First-principles data

Crystal; Space group; System; Functional; V/N [Å³/atom]; measured
TiPt2Se6; P-3m1; at 6 GPa; rVV10; 20.3; -
CsBC; P6_3/mmc, #194; -; r²SCAN; 15.2; -
InAlGa2TeSe3; Cm, #8; biaxially strained by +0.8% in the (100) plane; LDA; 26.8; -
W2PtPd3; Pmm2, #25; -; HSE12s; 14.7; -
GaAlNP; Cc; -; r²SCAN; 15.0; -
bct Si; I4/mmm, #139; -; PET-MAD-S 1.6 (machine-learned potential); 21.3; Si (Fd-3m): volume 20.02 Å³/atom (298 K, diffraction)
ordered AlAs0.5Sb0.5; P-4m2, #115; biaxially strained by -2.4% in the (001) plane; PBEsol; 25.4; -
D022 TaAl3; I4/mmm, #139; biaxially strained by +2% in the (001) plane; HISS+SOC; 16.0; unstrained TaAl3 (I4/mmm): volume 15.75 Å³/atom (293 K, diffraction)
YNi3Zn2; Cmmm, #65; -; PET-OMat-S (machine-learned potential); 14.7; -
ordered Ga0.25In0.75As; P2/m, #10; -; HSE06; 22.3; -
ordered In0.5Ga0.5Bi; I-42d, #122; -; r²SCAN; 35.2; -
Mg6SSe5; C2/m, #12; -; PBEsol; 19.7; -
WRh; P4/mmm, #123; -; PET-OMAD-S (machine-learned potential); 14.4; -
Cu2O; Pn-3m; at 2 GPa; LDA; 11.9; Cu2O (Pn-3m) at ambient pressure: volume 12.96 Å³/atom (diffraction)
CuBiO2; C2/m; -; OFR2; 16.8; -
Zr8CN; Fm-3m, #225; -; HSE06; 19.2; -
ZrAlSe; P4/nmm, #129; -; SCAN+rVV10; 19.7; -
In2SeBr6; I4/m, #87; -; HSE06; 32.6; -
ordered NbAs0.25P0.75; C2, #5; -; PET-OMAD-S (machine-learned potential); 16.0; -
γ''-NbNi3; -; -1% uniaxial strain parallel to [001]; PET-OMat-S (machine-learned potential); 12.4; unstrained NbNi3 (I4/mmm): volume 12.14 Å³/atom (diffraction)
Ir2CuSn; Fm-3m; -; MS0; 14.5; -
Ti2V4CN5; P3m1, #156; -; PBEsol; 8.8; -
NbWMo4; Cmmm; -; SevenNet-l3i5 (machine-learned potential); 16.3; -
MgPtCuGa; F-43m, #216; -; PET-OMAD-S (machine-learned potential); 14.3; -
InSb; Cmcm, #63; biaxially strained by +1.2% in the (010) plane; r²SCAN; 29.2; unstrained InSb (F-43m): volume 33.98 Å³/atom (diffraction)
TaTiMoP3; R3, #146; -; PET-OMAD-S (machine-learned potential); 14.8; -
PF5; P6_3/mmc, #194; at a pressure of 1 GPa; LDA; 11.2; -
chalcopyrite CdGeP2; I-42d, #122; -; PET-MAD-S 1.6 (machine-learned potential); 22.5; volume 22.15 Å³/atom (diffraction)
La2Cu2I; P-6m2, #187; -; r²SCAN; 27.7; -
SnSSe; P2_1/m, #11; -; rev-vdW-DF2; 25.2; -
ordered Sr0.2Ca0.8O; C2/m, #12; -; r²SCAN; 14.5; -
Ba3AlO; Pm-3m; -; r²SCAN; 32.7; -